First-principles data

r²SCAN+rVV10 with independent particles and HSE06's gap gives thoreaulite (Ta₂SnO₆) an IPA optical dielectric constant of 5.38, an Abbe coefficient of 15.0, a polarization-dependent absorption edge shift of 0.28 eV, a theoretical maximum solar cell efficiency for a film 500 nm thick of 3.3 % and a linear absorption coefficient at a wavelength of 589 nm of 0.00 per μm.

phonons alone in r²SCAN, at 300 K gives hexagonal ScBC (P6̄m2, hexagonal) an electron mean free path λ at 300 K (r2SCAN) of 35.4 nm.

DFT-r2SCAN gives Zn6Ge3Se5S7 (Cm) a calculated EP at the smallest direct gap of 2.66 eV.

r²SCAN+D4 predicts that monoclinic Hg₃Sb₂F₁₂ (C2, monoclinic) has a formation energy from the elements of -2.09 eV atom⁻¹.

r²SCAN+rVV10 predicts that CaMgC3P (R-3m) has a solar absorptivity of a planar surface of 62 %, a −ε1/ε2 at 633 nm of 0.00 and a reflectance at 633 nm of 19 %.

DFT-r2SCAN gives Zn3WN4 (P63mc) (temperature: 300) a lattice thermal conductivity along the most conductive direction at 300 K (BTE, r2SCAN) of 45.42 W/(m·K), an isotopically pure average lattice thermal conductivity at 300 K (r2SCAN, BTE) of 43.81 W/(m·K), a four-phonon scattering fraction for heat-carrying modes at 300 K from the Boltzmann transport equation with r2SCAN of 9 % and a κ-weighted median phonon MFP (r2SCAN, BTE, 300 K) of 209.1 nm.

DFT-r2SCAN gives monoclinic SbPO₄ (P2₁/m, monoclinic) a cell volume per atom of 14.0 Å3/atom.

r²SCAN+rVV10 gives tetragonal AcOI (P4/nmm, tetragonal) a cell volume per atom of 27.8 Å3/atom.

phonons alone in PBEsol, with the spins held in order, at 300 K predicts that Heusler MnRh₂Ge has an electron MFP for e-ph scattering ℓe-ph(300 K) of 7.9 nm and a phonon-limited electrical resistivity at 300 K of 23.58 micro-ohm cm.

DFT-r2SCAN predicts that tetragonal Ni₂La₃B₂N₃ (I4/mmm, tetragonal) has a net magnetic moment μ of 0.00 Bohr magnetons per atom.

PET-MAD, anharmonic (SCPH), on a structure that the potential relaxed and DFT didn't gives tetragonal CdHgK₂Sb₂ (P4̄m2, tetragonal) (temperature: 600) a lowest static phonon frequency in the supercell at 600 K (SCPH, machine-learned potential) of 16 cm^-1, a lowest cell-doubling ω_static (SCPH, 600 K, MLIP) of 16 cm^-1, a static ω(Γ) of the lowest optical branch at T = 600 K (SCPH, MLIP) of 39 cm^-1, a static frequency of the lowest Γ-point optical phonon, if polar, at 600 K from SCPH with a machine-learned potential of 39 cm^-1, a lattice anharmonicity σ for thermal plus zero-point displacements at 600 K by SCPH with a machine-learning force field of 0.51 and a volume at 600 K from SCPH with a machine-learned potential of 34.05 Å3/atom.

DFT-r2SCAN gives tetragonal CuTb₂O₄ (I4/mmm, tetragonal) a cell volume per atom of 12.4 Å3/atom.

r²SCAN+rVV10 gives cubic BiRhLa (F4̄3m, cubic) (remark: the magnetic order is undecided) a net magnetic moment μ of 0.13 Bohr magnetons per atom.

DFT-r2SCAN predicts that LaRuSi2 (P21/m) has a cell volume per atom of 19.1 Å3/atom.

DFT-HSE06 predicts that Li2MoO3(OH)2 (Cc) has a calculated VBM–CBM gap of 4.33 eV.

DFT-r2SCAN predicts that trigonal Co₃Zr₂Sc (P3̄m1, trigonal) has a formation energy from the elements of -0.34 eV atom⁻¹.

DFT-r2SCAN predicts that Ga2AlP3 (Cmc21) has a minimum vertical gap Eg,dir of the model's initial r²SCAN bands of 2.10 eV.

DFT-r2SCAN predicts that cubic IrGdKH₆ (F4̄3m, cubic) has a formation energy from the elements of -0.48 eV atom⁻¹.

DFT-r2SCAN predicts that tetragonal Co₂ThB₂ (I4/mmm, tetragonal) has an electrical resistivity due to phonon scattering at 300 K in the direction of highest conductivity, calculated with r²SCAN of 7.26 micro-ohm cm, a ρ_max/ρ_min over crystal directions in r2SCAN of 3.01, a phonon contribution to the resistivity at 77 K (Ziman formula, r2SCAN meta-GGA) of 1.88 micro-ohm cm, a temperature coefficient of resistivity (TCR) due to electron-phonon scattering at 300 K, calculated with r2SCAN of 0.399 % per K, an electron transport lifetime τtr at 300 K (Drude model, r2SCAN) of 20.0 fs and a ħω_p (r²SCAN) of 4.32 eV.

evGW0 from PBE gives RbAu3S2 (P-3m1) an evGW0 direct band gap of 3.25 eV.

Experiment gives PS (phase not stated) a density of 2.22 g/cm³ (298 K). HSE06+D3 predicts that PS (C2/m) has a calculated Eg (direct) of 1.89 eV, a mass per unit volume of 2.50 g/cm3 and a formation energy with respect to competing phases of 76 meV per atom.

r²SCAN+rVV10 predicts that monoclinic RbBr₂ (C2/m, monoclinic) has a cell volume per atom of 35.0 Å3/atom.

r²SCANh gives Zn4Ge3Mo3O16 (Pmc21) a calculated VBM–CBM gap of 2.89 eV.

r²SCAN+rVV10 predicts that NaHoS2 (R-3m) has a smallest principal value of the conduction-band effective mass tensor of 0.46 m0, a largest principal value of the conduction-band effective mass tensor of 0.67 m0, a conduction-band density of states effective mass of 1.32 m0, an energy separation to the next conduction band at the CBM of 3.25 eV, a closest approach in energy of the next band to the lowest conduction band in the vicinity of the CBM of 2.89 eV and a minimum eigenvalue of the hole effective-mass tensor of 0.77 m0.

linear response in r²SCAN gives tetragonal BiBaRa (I4/mmm, tetragonal) an e-ph coupling parameter λ from the r²SCAN meta-GGA of 0.33.

an independent-particle absorption spectrum (r²SCAN+rVV10, shifted to HSE06's gap) predicts that tetragonal ordered In₀.₅Al₀.₅Sb (P4̄m2, tetragonal) (gap: HSE06, wavelength: 589, thickness: 500) has a calculated absorption onset offset E_onset − Eg of 0.10 eV, a polarization-dependent absorption edge shift of 0.18 eV, a linear absorption coefficient at a wavelength of 589 nm of 7.71 per μm, a theoretical maximum solar cell efficiency for a film 500 nm thick of 29.6 %, a refractive index at 589 nm of 4.37 and a birefringence at 589 nm of 0.048.

DFT-r2SCAN gives SrCd3Ge (I4mm) a mass per unit volume of 6.65 g/cm3, a formation energy with respect to competing phases of -6 meV per atom, an E_coh of 2.15 eV atom⁻¹ and a DOS at EF of 0.25 per eV per atom.

isotropic Eliashberg theory in PBEsol predicts that Li5H (R-3m) has a Tc (isotropic Migdal–Eliashberg) of 2.8 K.

DFT-r2SCAN predicts that tetragonal TlMn₂AsSe (I4mm, tetragonal) has a cell volume per atom of 24.4 Å3/atom.

DFT-r2SCAN gives tetragonal BiBaTe₃ (P4/nmm, tetragonal) a spectral width of the hyperbolic region of 1.01 eV, a C* of 6, a CIELAB lightness of 82, an a* (redness/greenness) of -3, a b* of 5 and a minimum plasma frequency over polarization directions of 0.09 eV.

Experiment gives Be2SiO4 (R-3) a volume of 8.85 Å³/atom (diffraction). DFT-r2SCAN predicts that Be2SiO4 (R-3) has a cell volume per atom of 8.8 Å3/atom.

r²SCANh gives rhombohedral ZrK₂As₂O₆ (R3̄m, rhombohedral) a calculated Eg (direct) of 4.55 eV and a mass per unit volume of 4.01 g/cm3.